First-principles data

Within DD-r²SCANH, moganite (SiO<sub>2</sub>) (uniaxial [100] strain of +3%) is found to have a calculated energy band gap of 10.3 eV. Experiment gives unstrained SiO2 (phase not stated) a band gap of 9.0 eV (indirect).
ZrTaCN [R-3m] was studied in r2SCAN meta-GGA, where its calculated energy band gap equals 0.0 eV.
Within DD-RSH-CAM, GaSbSe [Cm] (at 1 GPa) is found to have a calculated energy band gap of 1.7 eV.
Within vdW-DF3-opt1, 1T-TiSe<sub>2</sub> [P-3m1] (uniaxial [1-100] strain of +0.75%) is found to have a calculated energy band gap of 0.0 eV. In the lab, unstrained TiSe2 (P-3m1) shows a band gap of 0.07 eV.
Within PBEsol+DMFT, Fe5Pt3 [I-4m2] (at 6 GPa) is found to have a calculated energy band gap of 0.0 eV.
Within PBEsol0, chalcopyrite CdSiAs<sub>2</sub> (P = 2 GPa) is found to have a calculated energy band gap of 2.2 eV. In the lab, CdSiAs2 (chalcopyrite, I-42d) at ambient pressure shows a band gap of 1.55 eV.
NbW2S5Se [P3m1] was studied in rev-vdW-DF2, where its calculated energy band gap equals 0.0 eV.
WCrZr<sub>2</sub>N<sub>4</sub> [C2/m] (keeping the Zr<sub>2</sub>TiWN<sub>4</sub> lattice) was studied in r2SCAN meta-GGA, where its calculated energy band gap equals 0.0 eV.
Within HSE06 hybrid DFT, PbGeAs<sub>2</sub> [I-42d] (P = 1 GPa) is found to have a calculated energy band gap of 0.2 eV.
Within SCAN+rVV10, Cu<sub>3</sub>MoTi<sub>4</sub> [P4/mmm] is found to have a calculated energy band gap of 0.0 eV.
Within r2SCAN meta-GGA, CaSc<sub>2</sub>CSn [P4/mmm] is found to have a calculated energy band gap of 0.0 eV.
ZnHg<sub>2</sub>Cd<sub>2</sub>Se<sub>5</sub> [I-4m2] ([001] axis strained by +2%, remaining dimensions unchanged) was studied in HSE06 hybrid DFT, where its calculated energy band gap equals 0.7 eV.
Within DFT (PBEsol), AuLi<sub>3</sub>F<sub>6</sub> [R3] (remark: doubtful: a missing or small moment may come from starting with too little spin, or none) is found to have a calculated energy band gap of 0.0 eV.
Within vdW-DF-cx, ScYN<sub>2</sub> [C2] ((010) plane strained biaxially by -1%) is found to have a calculated energy band gap of 0.0 eV.
Ag7Al3 [C2/m] (+2.25% shear strain between [001] and [010]) was studied in DFT (PBEsol), where its calculated energy band gap equals 0.0 eV.
Within TASK, Nb<sub>3</sub>Si<sub>5</sub>C<sub>8</sub> [P3m1] (P = 8 GPa) is found to have a calculated energy band gap of 0.0 eV.